DFT results

crystal, symmetry, case, method, remark, result, expt.
Pd3CuIn2, P4/mmm, -, PBEsol, -, lowest optical phonon at the zone centre (negative if imaginary) 77.78 cm⁻¹, -
BiAg₂Pd₅, "C2/m, No. 12", "neutral Ag vacancy, 32-atom supercell", PBEsol, -, density of states within about 0.4 eV of the Fermi level 0.445 states/eV per atom, -
InGa2Al4N7, R3m, "neutral Ga vacancy (site 1 of 2), 42-atom cell", PBEsol+SOC, -, "net spin moment of the cell 2.998 μB; largest spin moment on one atom 0.488 μB; largest orbital moment on one atom, in size 0.000 μB", -
BaNd2CoO5, Immm, "(100) surface, 3.7 Å film", PBEsol+SOC, -, surface energy 0.9 J/m², -
GaPd₁₄Cr, "P4/mmm, No. 123", "neutral Cr antisite on the Pd site (site 2 of 5), 32-atom cell, chemical potentials of the pure elements", PBEsol, -, formation energy 0.0 eV, -
Al₂VTi₄C₃, "R3̄m, No. 166", "Cl-on-C substitution (next to 3 Ti and 3 V), substituted fraction x = 1/12", PET-OMat-S (machine-learned potential), -, substitution energy 2.0 eV, -
C40 chromium disilicide, "P6₂22, No. 180", "Ir-on-Si substitution, substituted fraction x = 1/18", PET-OMat-S (machine-learned potential), -, substitution energy 0.9 eV, -
Ni₂SiO₄ (dinickel orthosilicate), "Fd3̄m, No. 227", -, r2SCAN0, -, largest spin moment on one atom 1.754 μB, "Ni2SiO4 (Pnma): ordered moment 2.08 μB (for Ni, the larger of two sites' moments, at 2 K, by neutron diffraction, on a powder)"
NiPt₂Fe₄, "I4mm, No. 107", -, PBEsol, -, density of states within about 0.4 eV of the Fermi level 1.038 states/eV per atom; spin polarisation near the Fermi level -8.51 %; largest spin moment on one atom 2.735 μB, -
BaTiO3, Amm2, "Cd substituting for Ti, 25% Cd", HISS, -, calculated widest gap near the Fermi level 2.325 eV; calculated gap between filled and empty levels 2.264 eV; largest spin moment on one atom 0.822 μB, undoped BaTiO3 (tetragonal perovskite): band gap 3.2 eV (approximate value)
ordered Mg₀.₅Zn₀.₅Te, "Pna2₁, No. 33", "(100) facet, film thickness 11.4 Å", HSE06, -, surface energy 0.3 J/m², -
Ag₂Pd₅La, "I4/mmm, No. 139", "(100) facet, film thickness 10.4 Å", AM05, doubtful: it includes the strain energy of another functional's geometry, surface energy 1.4 J/m², -